DFT results

MgNi5 (space group Cmmm), (100) face, 10.7 Å thick layer | HSE06 hybrid DFT (remark: doubtful: the run may have ended in a false, metastable or unconverged electronic or spin state) | magnetic moment 0.65 Bohr magnetons per atom
Mo3TaTi2 (space group P4mm) | HSE06 hybrid DFT | calculated band gap Eg 0.00 eV
O8P2SrZr (space group P-1), selenium dopant on an oxygen site (site 7 of 8), 1-in-32 replacement | SevenNet-0 (machine-learned potential) | substitution energy E_sub 4.26 eV
Al5CoTa (space group P4/mmm), ruthenium dopant on a cobalt site, 1-in-4 replacement | r²SCAN+rVV10 | density of states N(E) averaged over approximately EF ± 0.4 eV 0.423 states/eV per atom
CuB2C8N8, sheet | optPBE-vdW | electron affinity χ 8.22 eV
AsCuO4Tl2 (space group P21), neutral vacant thallium site (4-fold site), calculated in a cell of 32 atoms | DFT-LDA (remark: doubtful) | net magnetic moment of the simulation cell (spin only) 0.000 μ_B | largest local spin magnetic moment μ_spin 0.000 μ_B
Al2PdPt8 (space group C2/m), (001) face, 17.8 Å thick layer | r2SCAN meta-GGA | calculated band gap Eg 0.00 eV
Cu2MgSe2, (11-20) film, thickness: approx. 8 Å, indexing: ordered cell, substitution: S for outermost Se | HSE06 hybrid DFT | calculated Eg^dir 1.964 eV
Sn2YZn, (100) film, around 9 Å in thickness | HSE06 hybrid DFT | vacuum work function 3.89 eV
V6GeSb (space group Pm-3), Si substituting for Sb, 1 in 4 | DFT-LDA | density of states N(E) averaged over approximately EF ± 0.4 eV 1.208 states/eV per atom
SrGe2P2 (space group R-3m), sheet, 2 layers | rVV10 | calculated Eg^dir 0.308 eV
KLiZnTe2 (space group C2/m) | r2SCAN meta-GGA | V/N 29.8 Å³/atom
rhombohedral double perovskite Ba2BiO6Ta, chromium dopant on a bismuth site, 1-in-4 replacement | optB88-vdW | calculated widest gap in the density of states around EF 0.950 eV | calculated energy gap between occupied and unoccupied states 0.950 eV; vs experimental value: Ba2BiO6Ta (R-3): band gap 3.2 eV (film, 40 nm, optical absorption)
Cu2GaGeLa (space group P4/nmm) | HISS | calculated band gap Eg 0.00 eV
Ag4BaMg2Zn (space group R-3m), platinum dopant on a silver site (13-fold site), 1-in-16 replacement | r2SCAN meta-GGA | density of states N(E) averaged over approximately EF ± 0.4 eV 0.402 states/eV per atom
Cd5HgSbSe5 (space group R3), middle one of the dopant pairs | r²SCAN+D3(BJ)-ATM (remark: doubtful: the reference from which the result counts may be unsound) | E_int of the pair (< 0 for attraction) -0.292 eV
LaPd4Sn2 (space group P42/mnm), (100) face, 12.0 Å thick layer | HSE06 hybrid DFT | density of states N(E) averaged over approximately EF ± 0.2 eV 0.400 states/eV per atom
CoNi3Si7V (space group Amm2), antimony dopant on a silicon site (site 3 of 5), 1-in-14 replacement | HSE12s | density of states N(E) averaged over approximately EF ± 0.4 eV 0.291 states/eV per atom
K2NaRhF6 (space group Fm-3m), (110) surface, 11.8 Å film | HSE06 hybrid DFT | calculated band gap Eg 4.08 eV
LaPdPt2Si2 (space group C2/m), gold dopant on a platinum site, 1-in-8 replacement | HSE06 hybrid DFT | substitution energy E_sub 1.59 eV
Ag3AlGa2S6 (space group I-4) | GGA-PBEsol | effective mass of electrons 0.16 m₀
Al4C6HfZr2 (space group R-3m), neutral zirconium self-interstitial, calculated in a cell of 52 atoms | HSE06 hybrid DFT | density of states N(E) averaged over approximately EF ± 0.4 eV 0.054 states/eV per atom
Ca2Cl5Rb (space group Immm) | HSE06 hybrid DFT | cell length a 4.275 Å | cell length b 7.019 Å | c 14.78 Å
PdRh5Se8 (space group I-4m2), neutral selenium-on-rhodium antisite defect (4-fold site), calculated in a cell of 28 atoms | HSE06 hybrid DFT | density of states N(E) averaged over approximately EF ± 0.4 eV 0.382 states/eV per atom